MACE-MPA-0 (machine-learned potential) predicts that Cd1 Hg2 Ni1 Pb2 [No. 166] has a compression modulus of 44 GPa.

Experimentally, SiO2 (amorphous) has an ionisation energy of 9.4 eV. PBE+D3(BJ) gives the (0001) surface of quartz (SiO₂) [No. 154] (d_slab = 10.9 Å) an ionisation energy of 8.36 eV.

HSE06@PBE gives a two-dimensional (2D) nanosheet of Hf3 S5 Te1 [No. 146] (2-layer stack) a computed minimum vertical band gap of 2.127 eV.

r²SCAN predicts that the Co1 Ru1 Si4 (1 1 0) surface [No. 12] (d_slab = 10.7 Å) has a D(E) averaged from about 0.2 eV below to about 0.2 eV above E_F of 0.365 states/eV per atom.

Measurements on MgZnO2 (alloy, P63mc) find a band gap of 4.5 eV (film). HSE06 gives MgZnO2 [P4/mmm] a computed band gap of 3.25 eV.

LDA gives a sheet of Hf2TiS6 [C2/m] (2 layers) an ionisation energy of 6.33 eV.

Experiment gives undoped ZnS (β, F-43m) a band gap of 3.54 eV (300 K). GGA-PBEsol predicts that a substitutional bromine impurity at the sulfur site (Br_S) in cubic ZnS (25% Br doping) has a computed largest energy gap near the Fermi level of 0.333 eV and a computed energy of the lowest unoccupied state relative to the highest occupied state of 0.000 eV.

GGA-PBEsol gives the As2 Ca1 Co1 Ni1 (1 0 0) surface [No. 119] (d_slab = 6.0 Å) an average nearest-neighbor distance of 2.395 Å, a separation of the film's two opposite outermost atomic planes of 4.418 Å and a minimum distance between any two atoms of 2.210 Å.

PBE+D3(BJ) gives Ga1 S1 [No. 187] (remark: doubtful) an electron effective mass of 0.45 mₑ.

WC predicts that the (001) surface of beta-MoB [Cmcm] (6.1 Å film) (remark: doubtful: it includes the strain energy of another functional's geometry) has a γ_surf of 3.76 J/m².

GGA-PBE gives a substitutional tungsten impurity at the tantalum site (W_Ta) in ilmenite-type LiTaO₃ [No. 148] (12.5% W doping) an a-axis length of 5.253 Å, a lattice parameter c of 14.44 Å, a mean distance between the dopant and its 6 nearest neighbours of 2.001 Å and a relative change in volume per atom of -0.426 %.

GGA-PBEsol gives Pr1 Si2 Zn3 [No. 191] an a-axis length of 5.366 Å, a lattice parameter c of 4.059 Å, a mass per unit volume of 6.452 g/cm^3, an average nearest-neighbor distance of 2.644 Å and a mean Pr–neighbor distance (18 nearest neighbors) of 3.275 Å.

HSE06@PBE predicts that a two-dimensional (2D) nanosheet of C1 Ge2 O2 [No. 119] (5-layer stack) has a CBM depth below vacuum of 5.66 eV.

HSE06 predicts that the Ge2 Sn1 Te3 (0 1 0) surface [No. 8] (d_slab = 8.6 Å) has a computed minimum vertical band gap of 1.286 eV.

PBE0 predicts that O8 Ti3 Zr1 [No. 65] has a computed minimum vertical band gap of 4.350 eV.

GGA-PBE predicts that the In1 N3 Sc2 (101̄0) surface [No. 164] (d_slab = 8.4 Å) has a CBM depth below vacuum of 3.09 eV.

HSE06 gives KLaTi2O6 [Cm] a computed largest energy gap near the Fermi level of 3.550 eV and a computed energy of the lowest unoccupied state relative to the highest occupied state of 3.550 eV.

When NaNbO3 (Pbcm) is measured, the band gap is 3.78 eV (295 K, spectroscopic ellipsometry). r²SCAN predicts that ilmenite NaNbO₃ has a computed band gap of 4.51 eV.

GGA-PBE predicts that the neutral selenium vacancy (V_Se) in Mg1 Se2 Sr1 [No. 166] (-1.5% equibiaxial strain in (0001) ∥ cubic {111}, supercell size: 28 atoms, pure elemental reservoirs) (remark: doubtful: it includes the strain energy of another functional's geometry) has a ΔE_f of 4.41 eV.

GGA-PBEsol gives As substituting for S in CuGaSSe [P3m1] (25% As) an a-axis length of 3.846 Å, a lattice parameter c of 6.421 Å, a mean distance between the dopant and its 4 nearest neighbours of 2.411 Å and a relative change in volume per atom of 0.502 %.

SevenNet-0 (machine-learned potential) gives a neutral indium self-interstitial (Inᵢ) in Ga3 In1 O6 [No. 146] (40-site supercell, all Δμ = 0 relative to the elemental phases) a ΔE_f of 5.53 eV.

SevenNet-0 (machine-learned potential) predicts that In1 O3 Y1 [No. 12] has a compression modulus of 115 GPa.

GGA-PBEsol gives a two-dimensional (2D) nanosheet of Mo1 Se2 Te2 W1 [No. 6] (3-layer stack) (remark: doubtful) a CBM depth below vacuum of 3.94 eV.

GGA-PBE gives the (110) surface of MgO [Fm-3m] (13.5 Å film) an average nearest-neighbor distance of 2.077 Å, a separation of the film's two opposite outermost atomic planes of 11.94 Å and a minimum distance between any two atoms of 2.019 Å.